Computed values

| Compound | Space group | Case | experiment | Theory | Calculated band gap [eV] |
|---|---|---|---|---|---|
| cobalt manganite (CoMn$_{2}$O$_{4}$) | #63 | - | - | r2SCAN+U | 0.00 |
| TlAg3S2 | P-3m1 | - | - | HSE | 2.18 |
| CuGaO2 | Pna21 | - | optical gap 1.47 eV (at an unstated temperature, by diffuse reflectance, on a powder) | r2SCANh | 1.09 |
| FeBrF | #12 | - | - | r2SCAN+rVV10 | 0.81 |
| Ca4MgCdP4 | Cm | - | - | HSE | 2.09 |
| InThSe$_{3}$ | #164 | - | - | r2SCAN+rVV10 | 0.90 |
| Ba$_{2}$SrWO$_{6}$ | #12 | - | - | r²SCAN | 3.32 |
| Li5IO6 | C2/m | - | - | GGA-PBE | 2.61 |
| BiCuTeBr2 | P3m1 | - | - | HSEsol | 1.63 |
| TlInI2 | Pmma | - | - | HSE | 1.91 |
| CaCdO$_{2}$ | #59 | - | Cd0.5Ca0.5O (alloy, Fm-3m): optical gap 2.83 eV | HSE | 3.02 |
| Cs$_{2}$ZnSi$_{2}$As$_{4}$ | #132 | - | - | r2SCAN+rVV10 | 0.00 |
| Y$_{2}$Te$_{2}$S | #166 | start: HSE06 | - | GW (G0W0 from HSE06) | 1.55 |
| scheelite-type BaMoO4 | I41/a | - | optical gap 4.3 eV (scheelite, powder, solid-state synthesis at 900 C, crystallite size 154 nm, UV-Vis absorption) | evGW0 | 6.96 |
| Sb2Se3 | I-43d | - | Sb2Se3 (Pnma): band gap 1.15 eV | r²SCAN | 1.83 |
| Li$_{6}$Ge$_{2}$O$_{7}$ | #15 | - | - | HSE | 3.83 |